Computed values

| Crystal | Space group | Functional | Result | experiment |
|---|---|---|---|---|
| NbFeO4 | #119 | HSE06 | magnitude of the largest Fe magnetic moment within atomic spheres 4.00 μ_B | - |
| CrGdO4 | #98 | HSE06 | magnitude of the largest Gd magnetic moment within atomic spheres 6.89 μ_B; magnitude of the largest Cr magnetic moment within atomic spheres 0.79 μ_B | CrGdO4 (I41/amd): ordered moment 6.8 μB (for Gd, 2 K, neutron powder diffraction), ordered moment 1 μB (for Cr, 2 K, neutron powder diffraction) |